At the PBE level, CuAu-ordered GaSb$_{0.5}$As$_{0.5}$ shows a mean atomic volume of 26.8 Å^3/atom.

According to r²SCAN+D3(BJ), triclinic Zr$_3$Se$_2$S$_4$ (space group P$\bar{1}$) (+1% biaxial strain in the (001) plane, other dimensions held) has a mean nearest-neighbour distance of 2.596 Å, a distance from selenium to the closest atom in its first coordination shell of 2.697 Å and a distance from selenium to the furthest atom in its first coordination sphere of 2.700 Å.

According to PBEsol, monoclinic ordered Ga$_{0.5}$Al$_{0.5}$N (space group Pm) (+1.2% biaxial strain in the (010) plane) has a mean atomic volume of 11.1 Å^3/atom.

At the PBEsol level, trigonal ordered CdS$_{0.5}$Se$_{0.5}$ (space group P3m1) (+0.75% biaxial strain in the (0001) plane) shows a softest optical mode frequency at q = 0 (negative if unstable) of 37.13 1/cm.

According to PBEsol, monoclinic Fe$_4$CoPd (space group Pm) has a mean atomic volume of 11.8 Å^3/atom.

At the SCAN level, L21 Co$_2$FeAl (remark: doubtful: it includes the strain energy of another functional's geometry) shows a ΔE (vs. Cmcm phase) of -24.91 meV per atom.

At the PBE level, trigonal AgHgClBr (space group P3m1) (remark: doubtful: it includes the strain energy of another functional's geometry) shows a formation energy of -0.36 eV atom⁻¹.

According to MACE-MPA-0 (machine-learned potential), hexagonal CaHgBi (space group P$\bar{6}$2m) (remark: without LO-TO splitting) has an ω$_{max}$(Γ) of 129 1/cm.

At the SevenNet-0 (machine-learned potential) level, tetragonal LuLaSn$_6$ (space group P4/mmm) shows a formation energy of -0.48 eV atom⁻¹.

At the PBEsol level, orthorhombic Pt$_3$Ge$_2$ (space group Cmcm) (-2.4% uniaxial strain along [010]) shows a DOS within ~0.2 eV of E$_F$ of 0.399 states/eV per atom, an E$_{strain}$ of 4.210 meV per atom and an applied uniaxial stress (σ > 0 for tension) of -3.277 GPa.

At the PBEsol level, trigonal Hf$_2$VCN$_2$ (space group P3m1) shows a DOS within ~0.2 eV of E$_F$ of 0.392 states/eV per atom.

At the PET-OMat-S (machine-learned potential) level, cubic HfVSi (space group F$\bar{4}$3m) shows a softest optical mode frequency at q = 0 (negative if unstable) of 153.3 1/cm.

According to PBEsol, rhombohedral TiCrCSi (space group R3m) (on the lattice of TiMoCSi) has a DOS within ~0.2 eV of E$_F$ of 0.898 states/eV per atom and an average electron speed at the Fermi level of 2.398 10⁵ m/s.

According to HSE06@PBE, tetragonal ZrO$_2$ has a calculated band-gap energy of 6.09 eV. When ZrO2 (P42/nmc) is measured, the band gap is 5.8 eV (tetragonal).

At the optB88-vdW level, tetragonal LiPN$_2$ (space group I$\bar{4}$2d) (-1% biaxial strain in the (001) plane) shows a hole effective mass (harmonic mean over directions) of 1.349 m_0, an E$_{strain}$ of 1.014 meV per atom and an average in-plane normal stress (+ tensile, − compressive) of -1.616 GPa.

At the PBEsol level, cubic TaO (space group Pm$\bar{3}$m) shows a polycrystalline Poisson's ratio ν (Hill average) of 0.237, a polycrystalline longitudinal sound velocity of 6.282 km s⁻¹, a v$_t$ (polycrystal) of 3.689 km s⁻¹ and a Debye temperature from elastic wave velocities of 527.9 K.

According to PET-OMat-S (machine-learned potential), tetragonal ordered Zr$_{0.5}$Ti$_{0.5}$N (space group P4/mmm) (-0.5% uniaxial strain along [001]) (remark: without LO-TO splitting) has an ω$_{max}$(Γ) of 543 1/cm.

According to PBEsol, monoclinic Ga$_2$S$_3$ has an a of 11.10 Å, a cell length b of 6.380 Å, a lattice constant c of 6.997 Å, a D$_{calc}$ of 3.686 g cm⁻³, a mean nearest-neighbour distance of 2.246 Å and a lattice angle β of the conventional cell of 121.0 °. Experimentally, it has a = 11.117 Å (monoclinic ordered metal-deficient zinc blende, Cc setting, powder XRD, on the paper's own axes) and a density of 3.7 g/cm³.

According to PET-MAD-S 1.6 (machine-learned potential), trigonal Cs$_4$WSeO$_6$ (space group P3) has a bulk elastic modulus of 23 GPa.

According to RPBE, monoclinic HfVO$_4$ (space group Pc) (spins alternating (001) planes) has a DOS within ~0.4 eV of E$_F$ of 0.348 states/eV per atom and a highest spin magnetic moment among all atomic sites of 0.843 Bohr magnetons.

According to MACE-MPA-0 (machine-learned potential), rhombohedral ZrTaC$_2$ (space group R$\bar{3}$m) (+1.2% shear strain between [0001] and [1-100]) has an E$_{strain}$ of 1.276 meV per atom and a σ$_{shear}$ of 2.839 GPa.

According to PBE+D3(BJ), tetragonal LiOH (space group P4/nmm) (remark: doubtful) has a lattice constant c of 4.094 Å. Experiment gives LiOH (P4/nmm) a = 3.549, c = 4.334 Å (tetragonal, single crystal, single-crystal neutron diffraction).

At the PBE level, rhombohedral ordered PbSe$_{0.5}$Te$_{0.5}$ (space group R$\bar{3}$m) (-1% biaxial strain in the (0001) plane) shows an ε$_⊥$ (normal to the (0001) plane) of 1.023 %.

At the GLLB-SC level, trigonal HfSSe (space group P3m1) (-0.75% uniaxial strain along [1-100]) shows a calculated min. direct gap of 2.259 eV.

At the PET-OMAD-S (machine-learned potential) level, hexagonal Ti$_3$B$_2$Si (space group P6$_3$/mmc) shows a formation energy of -0.46 eV atom⁻¹.

According to PBE, GeTe (space group F-43m) has a formation energy of 0.16 eV atom⁻¹. As measured, GeTe (R3m) has a formation enthalpy of -49.6 kJ/mol (at 298 K).

According to PBE, tetragonal ordered Sc$_{0.5}$Al$_{0.5}$N (space group P4/mmm) (-1% biaxial strain in the (110) plane) (remark: doubtful) has a static dielectric constant of 94.8.

At the MACE-MPA-0 (machine-learned potential) level, cubic InAlO$_3$ (space group Pm$\bar{3}$m) shows a polycrystalline longitudinal sound velocity of 6.397 km s⁻¹, a v$_t$ (polycrystal) of 3.548 km s⁻¹ and a Debye temperature from elastic wave velocities of 538.8 K.

At the LDA+U level, cubic perovskite RbMgF3 (space group Pm-3m) shows a mean atomic volume of 12.6 Å^3/atom.

According to rev-vdW-DF2, trigonal CoAgNi (space group P3m1) (-0.75% uniaxial strain along [0001]) (remark: doubtful) has a magnetic moment per atom of 0.00 Bohr magnetons per atom.

According to rev-vdW-DF2, orthorhombic Ag$_2$HfMoF$_{12}$ (space group Cmmm) has an a of 7.241 Å, a D$_{calc}$ of 4.726 g cm⁻³, a mean nearest-neighbour distance of 1.969 Å, a distance from silver to the closest atom in its first coordination shell of 2.258 Å and a distance from silver to the furthest atom in its first coordination sphere of 2.258 Å.

At the PBE level, rhombohedral PbHgSeTe (space group R3m) (remark: without LO-TO splitting) shows an ω$_{max}$(Γ) of 136 1/cm.